Task: estimate the PET-MAD-S 1.6+D3(BJ) (machine-learned potential) result for YScGaN3 (Imm2).
Answer: formation energy -1.4 eV/atom

Task: estimate the hybrid DFT (HSE06) result for Y2MnZrS6 (R3) (spins 120° spiral).
Answer: calculated band gap 2.5 eV

Task: estimate the MACE-MPA-0 (machine-learned potential) result for HfTi2PdNi3Sb4 (Pm).
Answer: formation energy -0.5 eV/atom

Task: estimate the DFT (r2SCAN) result for Sr3LaTa2Fe2O12 (P1) (no spin).
Answer: electronic density of states near the Fermi level (within about 0.4 eV) 0.529 states/eV per atom and total energy with respect to the ferromagnetically initialised solution 1057 meV per Fe atom

Task: estimate the vdW-DF-C09 result for a sheet of ZnI2.
Answer: in-plane ⟨Y2D⟩ 39.79 N/m

Q: What does OFR2 give for HfTiAsSb (P63mc)?
A: The average volume per atom is 21 Å³ per atom.

Task: estimate the HSE06+D3 result for La2Te2S (R-3m).
Answer: unit cell dimension a 4.470 Å, c-axis length 30.92 Å, density ρ 5.260 g/cm^3, mean nearest-neighbour (NN) spacing 3.090 Å, shortest center-to-vertex distance in the La coordination polyhedron 3.080 Å and longest La bond length in the first coordination shell 3.128 Å

Task: estimate the r2SCAN+D3(BJ) result for C20H16Br2 (P-1) (at 3 GPa).
Answer: average volume per atom 9 Å³ per atom
When C20H16Br2 (P-1) at ambient pressure is measured, the volume is 10.60 Å³/atom (133 K, diffraction).

Q: What does SevenNet-l3i5 (machine-learned potential) give for Fe5B2Ga (I4/mcm)?
A: The formation energy is -0.3 eV/atom.

Task: estimate the DFT-PBEsol result for SrZrN2 (I-42d) (at 6 GPa).
Answer: conduction-band effective mass 0.70 mₑ

Task: estimate the DFT (r2SCAN) result for In3Al2GaN5As (Cm) (-1.5% uniaxial strain along [010]).
Answer: electronic density of states near the Fermi level (within about 0.4 eV) 0.080 states/eV per atom, strain energy 1.934 meV/atom and uniaxial normal stress (compression negative) -2.698 GPa

Q: What does hybrid DFT (HSE06) give for GdAuOS (Cmme)?
A: The net magnetization is 1.8 Bohr magnetons per atom.

Q: What does DFT-PBEsol give for wolframite-type gallium tantalate?
A: The calculated band gap is 3.5 eV.
Experimentally, GaTaO4 (P2/c) has a band gap of 4.61 eV (powder, diffuse reflectance).

Q: What does PBEsol+DMFT give for NiPt3Te4 (Fmmm)?
A: The maximum long-time d-shell magnetic moment in the paramagnetic phase is 0.240 Bohr magnetons, the maximum instantaneous local moment of a d shell is 0.940 Bohr magnetons and the m*/m_band is 1.287.

Q: What does DFT-PBEsol give for kyanite (Al2SiO5) (P-1) (-1.2% biaxial strain in the (100) plane)?
A: The conduction-band effective mass is 0.41 mₑ.

Task: estimate the DFT-PBEsol result for Mn5Pt (Cmmm).
Answer: average volume per atom 12 Å³ per atom

Q: What does PET-OMat-S (machine-learned potential) give for InGa5Al2P2As6 (Fmm2)?
A: The average volume per atom is 24 Å³ per atom.

Task: estimate the AM05 result for Y2SSe2 (C2/m) (remark: doubtful).
Answer: conduction-band effective mass 0.38 mₑ

Task: estimate the DFT (r2SCAN) result for Ti3MoCoAl5 (P4mm).
Answer: formation energy -0.4 eV/atom

Task: estimate the PET-OMAD-S (machine-learned potential) result for BeMg2SSe2 (Imm2).
Answer: formation energy -1.1 eV/atom

Task: estimate the RPA@r2SCAN result for Ir2ZnAl (P4/mmm).
Answer: energy per atom referenced to the Fm-3m atomic arrangement 20.97 meV/atom

Q: What does PET-MAD-S 1.6 (machine-learned potential) give for InGaAl8As4P6 (Pm)?
A: The frequency of the lowest Γ-point optical mode (negative values denote imaginary frequencies) is 51.01 cm⁻¹.

Q: What does DFT-PBEsol give for Zn6TeS5 (P31m)?
A: The formation energy is -0.7 eV/atom.

Task: estimate the DFT (r2SCAN) result for rhombohedral perovskite lanthanum aluminate (+2% biaxial strain in the (10-10) plane).
Answer: calculated minimum direct band gap 4.253 eV
Measurements on unstrained LaAlO3 (R-3c) find a band gap of 5.6 eV (single crystal, optical measurement).

Q: What does DFT (r2SCAN) give for Ga2Al4P5As (Cm)?
A: The unit cell dimension a is 12.90 Å, the b lattice parameter is 3.890 Å, the c-axis length is 10.99 Å, the density ρ is 3.176 g/cm^3, the mean nearest-neighbour (NN) spacing is 2.371 Å and the lattice angle β of the conventional cell is 115.2 °.

Task: estimate the hybrid DFT (HSE06) result for Co3Pd4Ni (Pmm2) (+1% uniaxial strain along [010]).
Answer: electronic density of states near the Fermi level (within about 0.2 eV) 0.382 states/eV per atom, spin polarization P close to the Fermi level -46.85 % and largest local spin magnetic moment μ_spin 2.439 Bohr magnetons

Task: estimate the GAM result for RuAg6Pd2 (Immm) (on the lattice of RuPd2Pt6) (remark: doubtful).
Answer: net magnetization 0.2 Bohr magnetons per atom

Q: What does hybrid DFT (HSE06) give for NaIn3P2Te2 (P-4m2) (on the lattice of AgIn3P2Te2)?
A: The calculated band gap is 1.7 eV.

Q: What does GAM give for Cs2SiH6 (Fm-3m) (-2% uniaxial strain along [001])?
A: The strain energy is 0.587 meV/atom and the uniaxial normal stress (compression negative) is -0.427 GPa.

Q: What does GAM give for CsRbIrCl4Br2 (I-4m2) (+3.6% biaxial strain in the (001) plane)?
A: The net magnetization is 0.1 Bohr magnetons per atom.

Task: estimate the DFT (r2SCAN) result for Au12Zn3Cu (Im-3m).
Answer: unit cell dimension a 8.093 Å, density ρ 16.44 g/cm^3, mean nearest-neighbour (NN) spacing 2.855 Å, shortest center-to-vertex distance in the Cu coordination polyhedron 2.854 Å and longest Cu bond length in the first coordination shell 2.854 Å

Q: What does DFT-PBEsol give for Zr2TiC2 (P4/mbm)?
A: The average volume per atom is 13 Å³ per atom.